First-principles data

r2SCAN gives otavite (cadmium carbonate) (space group No. 167) an atomic volume of 11.6 Å3/atom. Experimentally, it has a volume of 11.39 Å³/atom (diffraction). PBE predicts that Cu2SrO2 (space group No. 141) has an atomic volume of 15.2 Å3/atom. PBE gives ordered CdS0.5Te0.5 (space group No. 156) an atomic volume of 30.9 Å3/atom. PBEsol predicts that NiCoFe (space group No. 107) has an atomic volume of 10.7 Å3/atom. MACE-MPA-0 (machine-learned potential) predicts that NiCo3Si8 (space group No. 221) has an atomic volume of 13.0 Å3/atom. r2SCAN predicts that cubic PbTiO3 (space group Pm-3m) has an atomic volume of 12.2 Å3/atom. Measurements on PbTiO3 (P4mm) find a volume of 12.68 Å³/atom (298 K, diffraction). MACE-MPA-0 (machine-learned potential) gives ZnCdO2 (space group P4/mmm) an atomic volume of 12.1 Å3/atom. PET-OMAD-S (machine-learned potential) predicts that W2AlSi3 (space group P4mm) has an atomic volume of 13.8 Å3/atom. PET-MAD-S 1.6 (machine-learned potential) gives Si4Ge3Sn (space group Pm) an atomic volume of 22.8 Å3/atom. PET-MAD-S 1.6 (machine-learned potential) predicts that Si8GeCSn6 (space group No. 8) has an atomic volume of 23.8 Å3/atom. PBEsol gives InGaAl2P4 (space group R3m) an atomic volume of 21.5 Å3/atom. PET-OMat-S (machine-learned potential) predicts that beta-aluminum hydride has an atomic volume of 11.7 Å3/atom. As measured, AlH3 (Pnnm) has a volume of 9.52 Å³/atom (293 K, diffraction). rigid-ion Morse (force field) gives Sn2CaBaO6 (space group No. 123) an atomic volume of 13.5 Å3/atom. PBEsol gives GaIrLi2 (space group No. 216) an atomic volume of 13.0 Å3/atom. Measurements on GaIrLi2 (Fm-3m) find a volume of 13.77 Å³/atom (diffraction). PBE+D3(BJ) gives ordered Hf0.5Zr0.5S3 (space group No. 6) an atomic volume of 20.0 Å3/atom. PBEsol gives ZrHfN (space group No. 65) an atomic volume of 15.4 Å3/atom.